r²SCAN predicts that PtSbSe (space group P213, no. 198) has a mean atomic volume of 22 Å³ per atom.
G0W0@r2SCAN gives MgIn2Se4 (space group C2/m, no. 12) (gap: G0W0, wavelength: 589, thickness: 500) a calculated G0W0 band gap used for the scissor correction of the spectrum of 2.38 eV.
r²SCAN gives Pd5TlAs (space group P4/mmm, no. 123) a net spin moment of 0.0 μB per atom.
r²SCAN predicts that TiWNi2B2 (space group Pmn21, no. 31) has an enthalpy of formation of -0.6 eV per atom.
GW (G0W0@r2SCAN) predicts that GeSi2O6 (space group C2/c, no. 15) has a calculated energy band gap of 8.6 eV.
r²SCAN predicts that Lu7P3S6 (space group P-31m, no. 162) (non-spin-polarized) has an enthalpy of formation of -2.1 eV per atom.
PBE predicts that Na2ZrSe3 (space group C2/m, no. 12) has a net spin moment of 0.0 μB per atom.
r²SCAN predicts that Ba2SnB2S6 (space group P-3) has a net spin moment of 0.0 μB per atom.
derived from G0W0 with the Bethe-Salpeter equation (from r2SCAN) predicts that K2VO2(AsO4) (space group P1, no. 1) has a calculated absolute deviation of the optical gap from 3.9 eV of 0.64 eV.
r²SCAN predicts that Cs2TeO3 (space group P321, no. 150) has a calculated energy band gap of 3.9 eV.
r²SCAN predicts that Cs2AuICl6 (space group C2/m, no. 12) has a calculated energy band gap of 1.4 eV.
r2SCAN+U predicts that CrTiO4 (space group I41/a) has a mean atomic volume of 10 Å³ per atom.
r²SCAN predicts that Mn6Ir2Au2Al (space group I4/mmm, no. 139) has an enthalpy of formation of -0.4 eV per atom.
r²SCAN predicts that InAlTe3 (space group Cm) has an elastic shear modulus of 9 GPa and a Young's modulus of 22 GPa.
HSE06 predicts that CaSiN2 (space group I-42d, no. 122) has a calculated lowest direct bandgap of 5.58 eV. Experimentally, CaSiN2 (Pbca) has an optical gap of 4.5 eV (at an unstated temperature, by diffuse reflectance).
r2SCAN+rVV10 predicts that CeCuNSe (space group P4/nmm, no. 129) has a mean atomic volume of 17 Å³ per atom.